In2AsP [P-4m2] / HSE06 / calculated direct band gap 0.83 eV / calculated density 5.15 g/cm^3 / decomposition energy (negative if stable) 7 meV atom⁻¹
Cs3Sb2Br9 [P-3m1] / HSE06 / calculated direct band gap 2.38 eV [observed: optical gap 2.3 eV (powder)]